Computed values

Within PBE, Sn5S2SeTe2 (I4mm) (external pressure of 1.5 GPa) is found to have a calculated smallest direct gap of 0.253 eV.
LaYIn2O6 (P4/mmm) (external pressure of 1.5 GPa) was studied in r2SCAN, where its calculated bandgap energy equals 2.07 eV.
Sn3Ge2SiN8 (Pm) (+1.5% uniaxial strain along [100]) was studied in revTPSS (remark: doubtful), where its directionally averaged hole effective mass (harmonic mean) equals 1.633 m_e.
Within SevenNet-0 (machine-learned potential), Mg2GeSiO6 (R3) ((0001) in-plane biaxial strain of -2%) is found to have a V/N of 9.3 Å³ per atom.
Y4P2O3 (P-6m2) was studied in r2SCAN, where its V/N equals 18.3 Å³ per atom.
SiGe (Pmma) was studied in PBEsol, where its minimum optical phonon frequency ω_min at the Γ point (imaginary modes negative) equals 92.45 cm^-1.
In the lab, ZnSe (F-43m) shows a band gap of 2.7 eV (p-type). ZnSe (P6_3/mmc) was studied in r2SCAN+rVV10, where its calculated bandgap energy equals 0.00 eV.
Within LDA, KBiTe2 (R-3m) (+1.6% biaxial strain in the (0001) plane) is found to have a calculated bandgap energy of 0.86 eV.
As measured, SbI3 (R-3) has an electronic permittivity of 4.4 (along c), a refractive index of 2.78 (at 589 nm, 298 K) and a size of the birefringence of 0.46 (single crystal, at 700 nm, 295 K, uniaxial negative). rhombohedral SbI3 (R-3) was studied in PBE+D3(BJ), where its minimum optical phonon frequency ω_min at the Γ point (imaginary modes negative) equals 36.06 cm^-1, its ε∞ (isotropic average) equals 7.564, its orientationally averaged refractive index in the long-wavelength limit equals 2.750 and its optical anisotropy Δn (ne − no) equals -0.335.
Within PBEsol, D019 Fe3Ge (P63/mmc) (remark: doubtful: it includes the strain energy of another functional's geometry) is found to have a ΔHf of -0.12 eV/atom.
Within PBE+D3(BJ), Zn3S2Se (P3m1) is found to have a directionally averaged hole effective mass (harmonic mean) of 0.324 m_e.
Experiment gives GaN (P63mc) a volume of 11.52 Å³/atom (diffraction). zinc-blende GaN (F-43m) was studied in PBEsol, where its V/N equals 11.4 Å³ per atom.